At the HSE06 hybrid DFT level, SrGeCl6 [Fm-3m] shows a formation energy of -1.37 eV per atom. As measured, Ni (Fm-3m) has a volume of 10.94 Å³/atom (diffraction). According to EAM (force field), hcp Ni has a volume of 11.0 Å³ per atom. According to DFT (PBEsol), Hg2Ag2P2Se7S [P1] (remark: doubtful) has a static dielectric constant of 15.4. According to MACE-MPA-0 (machine-learned potential), Ca4AsSbO [I4mm] ((100)-plane biaxial strain: +1.6%, cell clamped out of plane) has a lowest optical phonon at the zone centre (negative if imaginary) of 75.52 cm⁻¹. According to DFT (PBEsol), cesium gold iodide (Cs2AuI) [P4/mmm] has a static dielectric constant of 8.4. At the AM05 level, vanadium cobalt silicide (VCoSi) [F-43m] shows a calculated band gap of 0.53 eV. According to PBEsol+D3(BJ), strontium copper oxide (Sr2CuO4) [I4/mmm] has a volume of 12.6 Å³ per atom. At the AM05 level, the Ni-Ag-Pb compound NiAgPb4 [P4/mmm] shows a density of states within about 0.2 eV of the Fermi level of 0.546 states/eV per atom. According to r2SCAN+D3(BJ), LiSO3F [C2/m] (biaxially strained by -1.5% in the (001) plane) has a calculated band gap of 6.95 eV. At the r2SCAN meta-GGA level, PdPt2TeS4Se [P1] (remark: doubtful: it includes the strain energy of another functional's geometry) shows a formation energy of -0.37 eV per atom. According to DFT-LDA, strontium copper indium sulfide (SrCuInS3) [Cmcm] has a calculated band gap of 0.44 eV. At the SevenNet-0 (machine-learned potential) level, Ga4InAgTe3SSe4 [Cm] shows a shear modulus (Hill average) of 11.71 GPa, a Young's modulus (Hill average) of 30.91 GPa, a highest zone-centre vibration of the computed cell of 256.0 cm⁻¹, an energy of mixing from AgInGa4S4Se4 and AgInGa4Te4Se4 in the P-42m structure of 0.503 meV/atom, a Poisson's ratio (Hill average) of 0.319 and a longitudinal speed of sound in a polycrystal of 2.928 km/s.